cobalt aluminum germanide (Co3Al2Ge2) (space group Immm, no. 71) by HSE06 => volume 12.5 Å³ per atom
Hf2CN4 (space group P-3m1, no. 164) by HSE06 => volume 12.3 Å³ per atom
Ti2Sn (space group P-62m) by r2SCAN => volume 18.6 Å³ per atom [measured: Ti2Sn (P63/mmc): volume = 17.81 Å³/atom (diffraction)]
Ga6P2As3Sb (space group P-4m2, no. 115) by LDA => volume 22.2 Å³ per atom